DFT results

We ran r2SCAN+rVV10 on NaPbBi (Cmmm) and found that its planar-surface α_s is 28 %, its plasmonic figure of merit −ε′/ε″ at 250 nm is 0.57 and its middle principal plasma frequency normalised by the highest is 0.96.

We ran HSE06 on AlPS4 (P-42c) and found that its calculated direct band gap is 3.62 eV.

We ran HSE06 on GeSi (P63mc) and found that its calculated direct band gap is 1.34 eV.

When tetragonal LaOI (P4/nmm, no. 129) is calculated with r2SCAN+rVV10, the mean atomic volume is 26.3 Å3/atom. Experiment gives it a volume of 26.12 Å³/atom (diffraction).

When tetragonal WOBr4 (I4, no. 79) is calculated with r2SCAN+D4, the density is 5.35 g/cc and the signed distance to the hull of all other phases (positive above) is -29 meV atom⁻¹.

We ran r2SCAN on PdPt3 (P63/mmc) and found that its mean atomic volume is 15.3 Å3/atom.

We ran r2SCAN+D4 on 1T-HfTe2 and found that its density is 7.62 g/cc, its signed distance to the hull of all other phases (positive above) is -133 meV atom⁻¹ and its total DOS at the Fermi energy is 0.10 per eV per atom.

When rhombohedral Li5NCl2 (R-3m, no. 166) is calculated with r2SCAN, the high-frequency relative permittivity is 3.38, the frequency of the lowest-lying optical mode is 103 cm^-1, the highest Γ-point phonon frequency including LO–TO splitting is 706 cm^-1 and the inverse effective dielectric constant (1/ε_∞ − 1/ε_0) is 0.195.

We ran r2SCAN+rVV10 on NaBaGe2 (Pnma) and found that its mean atomic volume is 27.8 Å3/atom.

When Cs2TeSe2S2 (C2/m) is calculated with r2SCAN+rVV10, the formation energy per atom is -0.78 eV/atom.

We ran HSE06 on Na3BN2 (I4/mmm) and found that its magnetic moment is 0.00 μB/atom.

We ran perturbation theory (r2SCAN) on TeO2 (P21/c) (temperature: 300, bands: hse06, carriers: holes, doping: 19) and found that its ε_∞ (AMSET input) is 4.5.

We ran a learned potential, harmonic, on a structure that the potential relaxed and DFT didn't on Bi4Re2O13 (P-1) and found that its minimum optical mode frequency at Γ from a machine-learning force field (MLFF, imaginary modes negative) is 34 cm^-1, its ω_max(Γ) (MLIP, no LO-TO splitting) is 997 cm^-1, its lowest cell-doubling zone-boundary phonon frequency (MLIP, imaginary modes shown as negative) is 15 cm^-1, its most negative phonon frequency (MLIP, 0 if no imaginary modes) is 0 cm^-1, its highest phonon frequency from a machine-learned interatomic potential is 998 cm^-1 and its first moment of the normalised phonon DOS from a machine-learned potential is 333 cm^-1.

When monoclinic Tl4I4O3 (Cm, no. 8) is calculated with r2SCAN+rVV10, the mean atomic volume is 29.8 Å3/atom.

When Cd5Zr2S4Cl10 (P2) is calculated with HSE06+D3, the magnetic moment is 0.00 μB/atom.

We ran PET-OMAD, anharmonic (SCPH), on a structure that the potential relaxed and DFT didn't on orthorhombic CuNaTe (Pnma, no. 62) (temperature: 600) and found that its MLIP-based SCPH lowest static phonon frequency of the superlattice at 600 K is 24 cm^-1, its static ω of the softest cell-doubling phonon (T = 600 K, SCPH, ML potential) is 24 cm^-1, its lowest static optical phonon frequency at Γ (SCPH, ML potential, 600 K) is 31 cm^-1, its anharmonicity metric σ_A (MLFF-based SCPH, T = 600 K) is 0.51, its mean atomic volume at 600 K by SCPH with a machine-learned force field (MLFF) is 22.33 Å3/atom and its F_vib(600 K, SCPH, MLIP) is -208.0 meV atom⁻¹.